When a neutral oxygen vacancy (site 1 of 2) in hexagonal LiO in P-62m, hexagonal (36-atom supercell) is calculated with r2SCAN0, the calculated largest gap near E_F is 5.776 eV and the calculated gap between the highest occupied and lowest unoccupied levels is 5.776 eV. As measured, undoped LiO (P63/mmc) has an optical gap of 3.0 eV (powder, 295 K, UV/Vis diffuse reflectance). When copper at the magnesium position in ilmenite-type MgSnO3 in R-3, rhombohedral (1 in every 8 substituted) is calculated with PBE+D3(BJ), the total spin moment per cell is 0.999 μB and the maximum site-projected spin moment is 0.630 μB. We ran BLYP on the (110) surface of cubic MoNiSi in F-43m, cubic (9.8 Å thick film) (remark: doubtful: it includes the strain energy of another functional's geometry) and found that its specific surface energy is 1.24 J/m^2. When a neutral Se vacancy (site 2 of 4) in TaMo3S4Se4 in P3m1 (36-atom cell) is calculated with rev-vdW-DF2, the average outward breathing displacement of the defect's nearest neighbours is -0.011 Å and the largest host-atom relaxation distance is 0.048 Å. When a 2D sheet of hexagonal NbSe2 in P6_3/mmc, hexagonal (5 layers thick) is calculated with PBE+D3(BJ), the energy of cleavage is 0.69 J/m^2. We ran HSEsol on a neutral O vacancy (site 3 of 4) in LuScSi2O7 in C2 (33-atom cell) and found that its calculated largest gap near E_F is 5.413 eV and its calculated gap between the highest occupied and lowest unoccupied levels is 5.413 eV. We ran LDA on a 2D sheet of monoclinic WMoSe4 in Pm, monoclinic (number of layers: 1) and found that its electron affinity (EA) is 3.97 eV. We ran vdW-DF-cx on zinc at the gallium position in tetragonal Sc2GaN3 in I4/mmm, tetragonal (1 in every 5 substituted) (remark: doubtful: it includes the strain energy of another functional's geometry) and found that its substitution energy is 1.00 eV. We ran LDA on a 2D sheet of SbAsN2 (remark: doubtful: it relaxed to a cell whose proportions differ from the given one's by over 8%) and found that its electron affinity (EA) is 3.06 eV. When the (010) surface of orthorhombic Ta3CN2 in Amm2, orthorhombic (18.3 Å thick film) is calculated with PBE, the calculated bandgap is 0.00 eV. We ran PET-OMat-S (machine-learned potential) on the (100) surface of orthorhombic TiMnSi2 in Pmn2_1, orthorhombic (3.8 Å thick film) and found that its specific surface energy is 1.70 J/m^2. When the (11-20) surface of CuPt-ordered GaAlAs2 in R3m, rhombohedral (6.0 Å thick film) is calculated with LDA, the ionisation energy is 5.38 eV. We ran PBEsol on a neutral selenium vacancy (next to 2 Al and 1 Ga) in a sheet of Al2InGaSe4 (32-atom supercell) (remark: doubtful) and found that its electron affinity (EA) is 4.54 eV. When trigonal TiSnSi2O8 in P3m1, trigonal is calculated with HSEsol, the calculated bandgap is 5.16 eV. We ran LDA on Cu substituting for Ni in NiCr2O4 in I41/amd (1 in 4) and found that its density of states within about 0.4 eV of the Fermi energy is 0.538 states/eV per atom, its spin polarization ratio near the Fermi energy is 94.51 %, its total spin moment per cell is 16.99 μB and its maximum site-projected spin moment is 2.564 μB. When Cd3Zn2S3Se2 in R3m is calculated with PBEsol, the volume is 23.8 Å3/atom.